First-principles data

With MACE-MPA-0 (machine-learned potential), we obtain for ordered Ta$_{0.25}$Nb$_{0.75}$O$_{2}$ (space group No. 47) (remark: without LO-TO splitting) a top zone-centre optical mode of 608 cm-1.
With GGA-PBE, we obtain for Ge$_{2}$COS (space group No. 9) (remark: without LO-TO splitting) a top zone-centre optical mode of 848 cm-1.
Calculations on Al$_{7}$P$_{3}$As$_{2}$Sb$_{2}$ (space group No. 160) with SevenNet-0 (machine-learned potential) (remark: without LO-TO splitting) yield a top zone-centre optical mode of 417 cm-1.
Calculations on ordered Ge$_{0.25}$Si$_{0.75}$ (space group No. 115) (biaxially strained by +3.6% in the (100) plane) with Tersoff (force field) (remark: without LO-TO splitting) yield a top zone-centre optical mode of 495 cm-1. Experiment gives Ge0.25Si0.75 (diamond-type random alloy, Fd-3m) a highest zone-centre phonon of 502 cm⁻¹ (film, 300 K, Raman scattering).
With PET-MAD-S 1.6 (machine-learned potential), we obtain for C2GeSi5 (space group Cm) (remark: without LO-TO splitting) a top zone-centre optical mode of 706 cm-1.
With SevenNet-l3i5 (machine-learned potential), we obtain for Ge$_{2}$ZrHfO$_{6}$ (space group No. 123) (remark: without LO-TO splitting) a top zone-centre optical mode of 794 cm-1.
Calculations on 2H-WTe$_{2}$ with rVV10 (remark: without LO-TO splitting) yield a top zone-centre optical mode of 231 cm-1.
With MACE-MPA-0 (machine-learned potential), we obtain for Ni2PtPd (space group Pmmm) (remark: without LO-TO splitting) a top zone-centre optical mode of 220 cm-1.
With MACE-MPA-0+D3(BJ) (machine-learned potential), we obtain for Sr2HfZrO6 (space group P4/m) (remark: without LO-TO splitting) a top zone-centre optical mode of 765 cm-1.
With rev-vdW-DF2, we obtain for InP (remark: without LO-TO splitting) a top zone-centre optical mode of 289 cm-1. As measured, InP (F-43m) has a highest zone-centre phonon of 308.2 cm⁻¹ (zincblende, 4.2 K, quoted from earlier work).
With PET-MAD-S 1.6 (machine-learned potential), we obtain for KAlF$_{4}$ (space group No. 119) (remark: without LO-TO splitting) a top zone-centre optical mode of 787 cm-1.
With PET-MAD-S 1.6 (machine-learned potential), we obtain for SrTiO$_{3}$ (space group No. 99) (remark: without LO-TO splitting) a top zone-centre optical mode of 535 cm-1. Experiment gives SrTiO3 (cubic perovskite, Pm-3m) a highest zone-centre phonon of 546 cm⁻¹ (earlier experimental reports).
With SevenNet-0 (machine-learned potential), we obtain for ZrSi$_{5}$N$_{8}$ (space group No. 6) (remark: without LO-TO splitting) a top zone-centre optical mode of 1064 cm-1.
With rigid-ion Morse (force field), we obtain for BaSrTi$_{2}$O$_{6}$ (space group No. 160) (remark: doubtful; without LO-TO splitting) a top zone-centre optical mode of 812 cm-1.
Calculations on Hg$_{5}$Zn$_{3}$S$_{7}$Se (space group No. 156) with PET-OMat-S (machine-learned potential) (remark: without LO-TO splitting) yield a top zone-centre optical mode of 304 cm-1.
With GGA-PBEsol, we obtain for ScGa$_{2}$AlN$_{4}$ (space group No. 111) (remark: without LO-TO splitting) a top zone-centre optical mode of 692 cm-1.